First-principles data

monoclinic In3YAl2N6 (#8); GGA-PBE; V/N: 14.5 A^3/atom
Si5Ge3 (P-43m), at 1 GPa; Tersoff (force field); V/N: 20.7 A^3/atom
tetragonal MgV2O4 (#88); r²SCAN; maximum spin magnetic moment on a single atom: 1.860 Bohr magnetons [measured: MgV2O4 (tetragonally distorted spinel, I-4m2): ordered moment = 0.47 μB (for V, neutron diffraction)]
Cu, biaxial ε_∥ = -3%, (110) plane; PET-OMAD-S (machine-learned potential); energy difference ΔE with respect to the unstrained lattice: 16.59 meV/atom; average in-plane normal stress (+ tensile, − compressive): -7.873 GPa
alpha-WB (I41/amd), +0.8% biaxial strain in the (001) plane; GGA-PBEsol; D(E) averaged from about 0.2 eV below to about 0.2 eV above E_F: 0.299 states/eV per atom; energy difference ΔE with respect to the unstrained lattice: 2.412 meV/atom; average in-plane normal stress (+ tensile, − compressive): 4.911 GPa
orthorhombic CoPd2Si6 (#71); optB86b-vdW; computed band gap: 0.00 eV
monoclinic Ni4Pb2O9F2 (#12); r²SCAN; maximum spin magnetic moment on a single atom: 1.350 Bohr magnetons
Li2SrTa2S7 (I4/mmm), at 8 GPa; PET-OMAD-S (machine-learned potential); V/N: 17.4 A^3/atom